We ran LDA on VMoF₆ (space group R3̄) and found that its theoretical E_gap is 0.0 eV.

We ran PBEsol on Mg₃Zn₂Se₂Te₃ (space group Imm2) and found that its theoretical E_gap is 1.6 eV.

When Mo4Ru6CoNi (space group Cm) (-0.75% uniaxial strain along [001]) is calculated with HSE06, the theoretical E_gap is 0.0 eV.

We ran PBEsol on LiAgIn2Se4 (space group C2) and found that its theoretical E_gap is 0.8 eV.

When ordered Cd₀.₃₇₅Hg₀.₆₂₅Te (space group R3m) is calculated with HSE06, the theoretical E_gap is 0.3 eV.

When La₂Mo₄O₁₅ (space group P2₁/c) is calculated with HSE06, the theoretical E_gap is 4.7 eV.

When Sr₂ZrTiN₄ (space group P4mm) is calculated with r2SCANh, the theoretical E_gap is 1.9 eV.

When Tl2Te5 (space group C2/m) is calculated with r2SCAN+rVV10, the theoretical E_gap is 0.0 eV.

We ran HSE06 on SrAgAl₃Ga₃ (space group P4mm) and found that its theoretical E_gap is 0.0 eV.

When LiOsAs₂O₆ (space group R3) is calculated with HSE06, the theoretical E_gap is 2.1 eV.

When SbI₂ (space group C2/m) is calculated with M06-SX, the theoretical E_gap is 1.3 eV.

We ran HSE06 on BaGa₄O₇ (space group Pmn2₁) (+0.5% biaxial strain in the (001) plane) and found that its theoretical E_gap is 4.6 eV.

We ran r2SCAN on SnRhF6 (space group R-3) and found that its theoretical E_gap is 0.0 eV.

When Rb₂SnPbAsBi (space group P3m1) (P3m1 order with 0% unlike pairs) is calculated with PBEsol, the theoretical E_gap is 0.3 eV.

We ran r2SCAN+D3(BJ) on θ-Al₂Cu (space group I4/mcm) (-2.4% biaxial strain in the (100) plane) and found that its theoretical E_gap is 0.0 eV. As measured, unstrained Al2Cu (Al2Cu type, I4/mcm) has a band gap of 0 eV (a metal, no gap).

When Sn₂Te₂Se (space group Cmc2₁) (-2.25% uniaxial strain along [100], other dimensions held) is calculated with PBEsol, the theoretical E_gap is 0.0 eV.

When W₂Ru₅ (space group R3̄m) (+2.4% biaxial strain in the (0001) plane, other dimensions held) is calculated with r2SCAN, the theoretical E_gap is 0.0 eV.

We ran HSE12s on In (space group Pa3̄) and found that its theoretical E_gap is 0.0 eV. Experiment gives In (I4/mmm) a band gap of 0 eV (a metal, no gap).

We ran PBEsol on In4SiS4 (space group Cc) and found that its theoretical E_gap is 0.6 eV.

When Fr₂HfCl₆ (space group P3̄m1) is calculated with r2SCAN0, the theoretical E_gap is 6.7 eV.

When CH6N3O4Re (space group P-1) (at 6 GPa) is calculated with HSE06+D3(BJ), the theoretical E_gap is 4.3 eV.

We ran HSE06 on Mg₂TiO₄ (space group Imma) (at 8 GPa) and found that its theoretical E_gap is 5.2 eV.

When PtAg₃Cu₄ (space group Pmm2) (-0.75% biaxial strain in the (010) plane) is calculated with PBEsol, the theoretical E_gap is 0.0 eV.

When Hf₃Fe (space group Pm3̄n) is calculated with HSE06 (remark: not the ground state), the theoretical E_gap is 0.0 eV.